Calculated properties

Crystal & Space group & Method & Remark & Result & measured \\
\hline
Lu2MgS4 thiospinel & - & HSE06 & - & computed least direct gap 2.86 eV; computed band gap with spin-orbit coupling 2.80 eV & - \\
monoclinic Mo9O26 & P2/c, monoclinic & r2SCANh & - & computed least direct gap 0.19 eV; density 4.27 g/cm³ & - \\
K2AsH & Cmcm & HSE06 & - & computed least direct gap 1.85 eV & - \\
Mg2 O24 S6 Sn1 Zr1 & R3, rhombohedral & r2SCANh & - & computed least direct gap 5.51 eV; computed band gap with spin-orbit coupling 5.46 eV; density 2.96 g/cm³; energy above competing phases -5 meV/atom & - \\
Ba2 Cr1 O5 & C2/m, monoclinic & HSE06 & - & computed least direct gap 2.37 eV & - \\
scandium orthoniobate (ScNbO4) & C2/c, monoclinic & HSE06 & - & computed least direct gap 5.07 eV; computed band gap with spin-orbit coupling 4.93 eV & ScNbO4 (P2/c): optical gap 4.8 eV (from a fit with excitons, not a Tauc plot, at room temperature, by diffuse reflectance, on a powder); ScNbO4 (monoclinic wolframite-type, P2/c): band gap 4.8 eV (powder, UV-vis diffuse reflectance) \\
Cd5 S1 Te4 & R3m, rhombohedral & HSE06 & - & computed least direct gap 1.11 eV; computed band gap with spin-orbit coupling 0.81 eV & - \\
LiCu2PSe4 & I-42m & HSE06 & - & computed least direct gap 1.91 eV & - \\
Cu1 Gd1 S2 & P21/c, monoclinic & HSE06 & - & computed least direct gap 2.19 eV; computed band gap with spin-orbit coupling 2.19 eV & - \\
Ag2 Ge1 Te4 Zn1 & I-4, tetragonal & HSE06 & - & computed least direct gap 0.90 eV; computed band gap with spin-orbit coupling 0.67 eV & - \\
Bi1 Ge1 Na1 Te3 & P3m1, trigonal & HSE06+D3 & - & computed least direct gap 1.47 eV; computed band gap with spin-orbit coupling 0.29 eV; density 6.64 g/cm³; energy above competing phases 19 meV/atom & - \\
orthorhombic lanthanum gallium oxide & - & HSE06 & - & computed least direct gap 5.51 eV & band gap 4.4 eV (orthorhombic perovskite) \\
Ce1 Ir1 O6 Sr2 & P21/c, monoclinic & r2SCANh & - & computed least direct gap 1.02 eV; density 7.16 g/cm³; energy above competing phases 14 meV/atom & band gap 0.3 eV (activation fit to high-temperature resistivity) \\
In2GeTe & I-42d & HSE06 & - & computed least direct gap 0.40 eV & - \\
As1 Bi3 Te6 & R3m, rhombohedral & HSE06 & - & computed least direct gap 0.65 eV & - \\
ferric niobate (FeNbO4) & C2/m, monoclinic & HSE06 & - & computed least direct gap 3.82 eV; computed band gap with spin-orbit coupling 3.66 eV & FeNbO4 (alloy, Pbcn): band gap 2.08 eV (photoelectrochemical spectral response) \\
cubic trisilver phosphate & - & HSE06 & - & computed least direct gap 1.91 eV; computed band gap with spin-orbit coupling 1.76 eV; density 6.22 g/cm³; energy above competing phases 7 meV/atom & density 6.37 g/cm³ \\
C6 N6 O3 & P21, monoclinic & HSE06 & - & computed least direct gap 3.91 eV & - \\
Tm2Ti2O7 & Fd-3m & HSE06 & 4f levels left out & computed least direct gap 4.42 eV & - \\
thallium tantalum selenide (Tl3TaSe4) & I-43m, cubic & HSE06 & - & computed least direct gap 2.78 eV; computed band gap with spin-orbit coupling 2.35 eV & - \\
LaY7O12 & C2/c & HSE06 & - & computed least direct gap 5.64 eV; computed band gap with spin-orbit coupling 5.58 eV; density 5.20 g/cm³; energy above competing phases 13 meV/atom & - \\
Ba2 O8 Sn3 & C2/m, monoclinic & r2SCANh & - & computed least direct gap 4.27 eV; computed band gap with spin-orbit coupling 3.73 eV; density 6.03 g/cm³; energy above competing phases 52 meV/atom & - \\
Nd2SiS5 & P21/c & HSE06 & 4f levels left out & computed least direct gap 3.48 eV; computed band gap with spin-orbit coupling 3.27 eV & - \\
Al1 N1 O1 Zn1 & Pmc21, orthorhombic & HSE06 & - & computed least direct gap 3.87 eV & - \\
Ho1 Li3 P2 & P-3m1, trigonal & HSE06 & 4f levels left out & computed least direct gap 1.82 eV; computed band gap with spin-orbit coupling 0.75 eV & - \\
Ga4 Sb2 Sn1 Te1 & I-4, tetragonal & HSE06+D3 & - & computed least direct gap 0.87 eV; computed band gap with spin-orbit coupling 0.50 eV; density 5.67 g/cm³; energy above competing phases 31 meV/atom & - \\
B2 C18 F12 O4 & P21/c, monoclinic & r2SCAN & - & computed least direct gap 1.50 eV & - \\
α-tristrontium phosphate & - & HSE06 & - & computed least direct gap 7.62 eV; computed band gap with spin-orbit coupling 7.44 eV & - \\
Cd3 S4 Zn1 & P-43m, cubic & HSE06 & - & computed least direct gap 2.31 eV; computed band gap with spin-orbit coupling 2.28 eV; density 4.59 g/cm³; energy above competing phases 13 meV/atom & - \\
ilmenite-type calcium metastannate & - & HSE06 & - & computed least direct gap 5.13 eV; computed band gap with spin-orbit coupling 4.85 eV; density 5.14 g/cm³; energy above competing phases -10 meV/atom & band gap 4.4 eV (powder, optical absorption); CaSnO3 (perovskite type, Pnma): density 5.572 g/cm³ (X-ray cell volume) \\
Al2 Ge1 Mg1 N4 & I-42m, tetragonal & HSE06 & - & computed least direct gap 4.73 eV; computed band gap with spin-orbit coupling 4.73 eV & - \\
Ag1 Sb1 Te1 & Pnma, orthorhombic & r2SCANh & - & computed least direct gap 0.21 eV; density 5.95 g/cm³; energy above competing phases 15 meV/atom & - \\